Simulation summary

Q: What does PET-OMat-S (machine-learned potential) give for ordered Zn₀.₅Cd₀.₅B₂H₈ in Cmm2?
A: The wavenumber of the lowest-lying optical phonon at the Brillouin zone centre (negative if imaginary) is -91.46 1/cm.

Task: estimate the PBEsol0 result for TiSiC₂ in P3m1 (ε_biax = +3% in the (0001) plane).
Answer: calculated lowest direct band-gap energy E_dir 2.311 eV

Q: What does DFT (PBEsol) give for CuY₂S₄ in I4/mmm?
A: The mean atomic volume is 19.4 Å³/atom.

Task: estimate the RPBE result for cubic tricesium hexafluoroaluminate (under uniaxial strain of +2% in the [111] direction).
Answer: CBM effective mass 0.46 mₑ

Q: What does DFT (PBE) give for CdZn2Te3 in P3m1 (at 2 GPa)?
A: The unit-cell parameter a is 4.386 Å, the lattice constant c is 10.83 Å, the mass density is 5.763 g/cc, the mean nearest-neighbour distance is 2.660 Å and the ⟨d⟩ from the Cd site to its 4 NNs is 2.773 Å.

Q: What does DFT (PBE) give for InCo₆La₁₂ in Im3̄?
A: The highest spin magnetic moment among all atomic sites is 0.000 μB.

Q: What does DFT (PBE) give for ordered Ge₀.₃₇₅Si₀.₆₂₅ in Pm (remark: doubtful: the gap is so narrow that the bands may be inverted)?
A: The direction-averaged hole mass mh (harmonic mean) is 0.157 mₑ.

Task: estimate the DFT (r2SCAN) result for Heusler SnNi₂Li (ε_biax = +1% in the (110) plane).
Answer: mean atomic volume 13.3 Å³/atom
When unstrained SnNi2Li (Fm-3m) is measured, the volume is 13.25 Å³/atom (diffraction).

Q: What does Stillinger-Weber (force field) give for ZnHg₂S₂Se in I4̄m2?
A: The GH is 18.80 GPa, the Hill Young's modulus EH is 51.56 GPa, the second-order elastic constant C11 is 103.8 GPa, the second-order elastic constant C12 is 45.47 GPa, the second-order elastic constant C13 is 54.13 GPa and the second-order elastic constant C33 is 87.28 GPa.

Task: estimate the DFT (PBE) result for MgS in P3m1 (+2% biaxial strain in the (0001) plane).
Answer: unit-cell parameter a 4.115 Å, lattice constant c 25.83 Å, mass density 1.977 g/cc, mean nearest-neighbour distance 2.473 Å, minimum first-shell coordination distance d_min of S 2.465 Å and maximum distance from S to its first-shell neighbors 2.495 Å
In the lab, unstrained MgS (cubic, Fm-3m) shows a density of 2.68 g/cm³ (theoretical density).

Task: estimate the DFT-LDA result for zinc-blende germanium carbide in F4̄3m (ε_biax = +2% in the (001) plane).
Answer: direction-averaged hole mass mh (harmonic mean) 0.341 mₑ, strain energy 10.64 meV atom⁻¹ and mean in-plane normal stress in the tension-positive convention 7.003 GPa

Task: estimate the DFT (PBEsol) result for CdRuP2 in R3m (on the lattice of ZnRuP2).
Answer: electronic density of states near the Fermi level (within about 0.2 eV) 0.803 states/eV per atom and avg. Fermi velocity vF 3.867 10⁵ m/s